DFT results

[DFT (PBE)] δ-TiH2 (Fm-3m): mean atomic volume = 7.2 Å³ per atom; vs experiment: volume = 7.25 Å³/atom (diffraction)
[DFT-LDA] WC-type niobium mononitride (P-6m2), +1% uniaxial strain along [11-20]: mean atomic volume = 10.6 Å³ per atom; vs experiment: unstrained NbN (P-6m2): volume = 10.44 Å³/atom (diffraction)
[PET-OMAD-S (machine-learned potential)] YCdPb (F-43m): mean atomic volume = 27.9 Å³ per atom
[r2SCAN meta-GGA] AuCu3-type LuPd3: mean atomic volume = 16.7 Å³ per atom; vs experiment: volume = 16.35 Å³/atom (diffraction)
[r2SCAN meta-GGA] Ca3GeP (Pm-3m): mean atomic volume = 30.9 Å³ per atom
[DFT (PBE)] ordered Sc0.5Al0.5N (P-4m2), +1% biaxial strain in the (001) plane: mean atomic volume = 12.7 Å³ per atom
[DFT (PBE)] AlB2N2P (P3m1), -0.75% biaxial strain in the (0001) plane: mean atomic volume = 9.6 Å³ per atom
[revTPSS] PbAs2O6 (P-31m): mean atomic volume = 12.9 Å³ per atom